DFT results

| crystal | space group | case | theory | remark | result | observed |
|---|---|---|---|---|---|---|
| tetragonal CaSnGe2 | P4/mmm | - | AM05 | doubtful | mean Fermi velocity 6.589 10⁵ m/s | - |
| HfSi2 | Immm | - | r2SCAN | - | volume 15.9 Å³ per atom | HfSi2 (Cmcm): volume = 16.23 Å³/atom (diffraction) |
| HfSe2 | - | sheet, +1.6% biaxial strain in its plane | HSE06@PBE | - | calculated band gap 1.50 eV | - |
| tetragonal RbBr2F | P4/mmm | - | PBE | - | volume 31.8 Å³ per atom | - |
| hexagonal TaSnSe4 | P-6m2 | - | PBE+D3(BJ) | - | density of states within about 0.2 eV of the Fermi level 0.521 states/eV per atom; Drude plasma energy (mean over directions) 2.493 eV; Drude plasma energy (in the basal plane) 2.693 eV; Drude plasma energy (along c) 2.033 eV; resistivity times mean free path, ρλ (mean over directions) 26.37 10⁻¹⁶ Ω m²; resistivity times mean free path, ρλ (in the basal plane) 21.87 10⁻¹⁶ Ω m² | - |
| orthorhombic ordered MoS0.5Se1.5 | Imm2 | - | r2SCAN | - | electron effective mass 0.65 electron masses | - |
| monoclinic Ga5Al3As2Sb6 | Pm | uniaxial strain ∥ [010]: +1.6% | PET-OMat-S+D3(BJ) (machine-learned potential) | - | volume 27.6 Å³ per atom | - |
| tetragonal YSc2GaN4 | I4/mmm | (100) biaxial strain, ε = -3% | LDA | - | calculated smallest direct gap 0.220 eV | - |
| cubic Cu3AsS4 | P-43m | - | HSE06 | doubtful: the step to a band edge, which was taken from another method's bands, may not hold here | calculated smallest direct gap 1.294 eV | Cu3AsS4 (Pmn21): smallest direct gap = 1.44 eV (optical and photocurrent spectra) |
| FeCo2CSn | P4/mmm | +3.38% shear strain between [001] and [110] | PBE | - | calculated band gap 0.00 eV | - |
| cubic ZrSi | F-43m | - | PBEsol | - | energy relative to the Pnma structure 1508 meV/atom | - |
| cubic LiAgO | F-43m | - | PBEsol | without LO-TO splitting | highest zone-center phonon 261 cm⁻¹ | - |
| ZrSiC2 | P3m1 | +0.8% biaxial strain in the (0001) plane | PBEsol | - | lowest optical phonon at the zone centre (negative if imaginary) -28.02 cm⁻¹ | - |
| tetragonal Pb3ZrTi2O9 | P4mm | - | PBEsol | doubtful: it includes the strain energy of another functional's geometry | formation energy -2.40 eV per atom | - |
| tetragonal ordered CdSe0.5S0.5 | P-4m2 | (001) biaxial strain, ε = +1.5% | PBE | - | lowest optical phonon at the zone centre (negative if imaginary) 49.76 cm⁻¹ | - |
| cubic CsRbW4O12 | F-43m | - | PET-OMAD-S (machine-learned potential) | - | volume 15.3 Å³ per atom | - |
| trigonal MnVAs2 | P-3m1 | - | PET-OMat-S (machine-learned potential) | without LO-TO splitting | highest zone-center phonon 268 cm⁻¹ | - |
| orthorhombic CdZnGe4O10 | Amm2 | (001) biaxial strain, ε = -1.6% | PBEsol | doubtful | hole mass (harmonic mean over directions) 1.266 m_e | - |
| tetragonal NiCo2Al6 | P4/mmm | at p = 4 GPa | PBE | - | density of states within about 0.2 eV of the Fermi level 0.497 states/eV per atom | - |
| orthorhombic In2GaP3 | Imm2 | - | revPBE | doubtful: it includes the strain energy of another functional's geometry | formation energy -0.30 eV per atom | - |
| rhombohedral TlInSSe | R3m | - | PBE | - | hole mass (harmonic mean over directions) 0.196 m_e; shear modulus (Hill average) 20.83 GPa; Young's modulus (Hill average) 53.74 GPa; elastic constant C11 72.40 GPa; elastic constant C12 30.17 GPa | - |
| rutile CrO2 | P42/mnm | -2.4% biaxial strain in the (110) plane, other dimensions held | PBEsol | - | density of states within about 0.2 eV of the Fermi level 0.275 states/eV per atom; spin polarisation near the Fermi level 99.77 %; largest spin moment on one atom 1.975 μB; mean in-plane stress, positive in tension -19.01 GPa | - |
| hexagonal SiO2 | P6222 | - | PET-OMat-S (machine-learned potential) | - | volume 14.0 Å³ per atom | volume = 13.23 Å³/atom (diffraction) |
| orthorhombic ordered CoP0.5As0.5 | Pmc21 | (001) biaxial strain, ε∥ = -3.6%, ε⊥ = 0 | PBEsol | - | density of states within about 0.2 eV of the Fermi level 0.445 states/eV per atom; mean in-plane stress, positive in tension -18.90 GPa | - |